crystal, symmetry, case, theory, remark, result, expt.
monoclinic RuCo3Si8, "C2/m, monoclinic", -, GFN1-xTB (tight binding), without LO-TO splitting, highest Γ-point phonon frequency 415 cm⁻¹, -
orthorhombic Ba2SnTiO6, "Amm2, orthorhombic", +3% uniaxial strain along [010], DFT (PBEsol), -, calculated energy band gap 2.01 eV, -
Hf2ZrSiO8, I-4m2, +1.5% biaxial strain in the (001) plane, r2SCAN meta-GGA, -, electron band mass 0.65 m₀, -
monoclinic Cu2Ga2SSe3, "C2, monoclinic", -, DFT (PBE), -, formation energy from the elements -0.51 eV/atom, -
orthorhombic ZrNbSi2, "Pmc21, orthorhombic", -, PET-OMat-S (machine-learned potential), -, mean atomic volume 16.6 Å3/atom, -
monoclinic ordered Zr0.5Ti0.5I4, "C2, monoclinic", -1% biaxial strain in the (100) plane, HSE06 hybrid DFT, -, calculated energy band gap 1.94 eV, -
monoclinic Hg2P3Cl, "C2/c, monoclinic", +0.8% uniaxial strain along [100], HSE06@PBE, -, calculated energy band gap 1.64 eV, -
triclinic ordered NbAs0.75P0.25, "P1, triclinic", P1 order with 38% unlike pairs, DFT (PBEsol), -, mean atomic volume 16.7 Å3/atom, -
hafnium diselenide, -, nanosheet, DFT-LDA, without LO-TO splitting, highest Γ-point phonon frequency 228 cm⁻¹, -
triclinic HfTiZr2O8, "P-1, triclinic", +1.5% biaxial strain in the (001) plane, DFT (PBEsol), -, energy relative to the unstrained structure 5.300 meV per atom; mean in-plane stress σ∥ (positive = tensile) 4.901 GPa, -
Co3NiSi8, Pmmm, "+3% uniaxial strain along [001], other dimensions held", DFT (PBE), -, electronic density of states near the Fermi level (within about 0.4 eV) 0.294 states/eV per atom; applied uniaxial stress (σ > 0 for tension) 7.598 GPa, -
Ag4PdNiSn2, P-4m2, +4.5% shear strain between [001] and [110], DFT (PBEsol), -, energy relative to the unstrained structure 6.106 meV per atom; shear stress 2.491 GPa, -
Y2ZnP2Br2, R3m, on the lattice of Y2CdP2Br2, TPSS, -, electron band mass 0.23 m₀, -
cubic barium stannate, "Pm-3m, cubic", +1% uniaxial strain along [111], DFT (PBEsol), -, lowest zone-center optical phonon frequency (negative if imaginary) 117.2 cm⁻¹, -
Zn2CdTe3, Cmc21, -, r2SCAN meta-GGA, -, formation energy from the elements -0.56 eV/atom, -
h-BN, P63/mmc, "+2.4% biaxial strain in the (0001) plane, other dimensions held", GW (G0W0 from PBEsol), -, calculated lowest direct bandgap 4.838 eV, "BN (hexagonal (h-BN), P63/mmc): smallest direct gap 6.45 eV (film, doped, 300 K, photocurrent excitation spectroscopy)"
SnHfO4, Cmmm, on the lattice of SnGeO4, HSE06@PBE, -, calculated lowest direct bandgap 5.202 eV, -
cubic BYNO, "Fm-3m, cubic", -, r2SCAN meta-GGA, without LO-TO splitting, highest Γ-point phonon frequency 808 cm⁻¹, "highest zone-centre phonon 806 cm⁻¹ (powder, Raman)"
HgAsSe2, R-3m, -, DFT (PBEsol), -, mean atomic volume 22.3 Å3/atom, -
beta-silicon nitride, -, -, r2SCAN meta-GGA, -, calculated lowest direct bandgap 5.239 eV, "Si3N4 (c (cubic), Fd-3m): band gap 4.8 eV"
α-cesium perrhenate, -, -, HSE06@PBE, -, calculated energy band gap 5.85 eV, -
Sb2Te3, -, "sheet, -1.6% uniaxial strain along a shortest lattice vector", GLLB-SC, -, calculated energy band gap 1.27 eV, -
rhombohedral BiSb3Se3Te3, "R3m, rhombohedral", -, MACE-MPA-0+D3(BJ) (machine-learned potential), -, lowest zone-center optical phonon frequency (negative if imaginary) 22.42 cm⁻¹, -
rock-salt tin selenide, "Fm-3m, cubic", -, DFT (PBEsol), -, lattice constant a 5.942 Å; ρ 6.259 g/cm^3; ⟨dNN⟩ 2.971 Å, a = 6.02 Å (cF8); SnSe (Pnma): density 6.18 g/cm³ (theoretical (fully dense) density)
orthorhombic In2GaAlSbAs3, "Pmm2, orthorhombic", -1% uniaxial strain along [010], DFT (PBEsol), doubtful: the gap is so narrow that the bands may be crossed or inverted, calculated lowest direct bandgap 0.114 eV, -
orthorhombic Sb3InO4Se2, "Amm2, orthorhombic", -, MACE-MPA-0 (machine-learned potential), -, mean atomic volume 17.1 Å3/atom, -
monoclinic TaVO5, "P21/m, monoclinic", -, r2SCAN meta-GGA, -, directionally averaged hole effective mass (harmonic mean) 2.421 m₀, -
HfPdAl, F-43m, on the lattice of HfAuAl, PET-OMat-S (machine-learned potential), -, longitudinal wave speed cL in a polycrystal 3.859 km/s; polycrystalline transverse sound velocity 1.270 km/s; Debye temperature from elastic constants 156.9 K, -
NaLiSb2F12, R-3m, +0.8% biaxial strain in the (10-10) plane, RPBE, -, mean atomic volume 18.9 Å3/atom, -
δ3-molybdenum mononitride, -, +0.75% biaxial strain in the (0001) plane, DFT (PBE), -, electronic density of states near the Fermi level (within about 0.4 eV) 0.383 states/eV per atom, -
orthorhombic CuGaAsCl, "I212121, orthorhombic", -, MS2, -, directionally averaged hole effective mass (harmonic mean) 0.908 m₀, -
NbTaN2, P-6m2, P-6m2 order with 25% unlike pairs, DFT-LDA, -, electronic density of states near the Fermi level (within about 0.4 eV) 0.126 states/eV per atom, -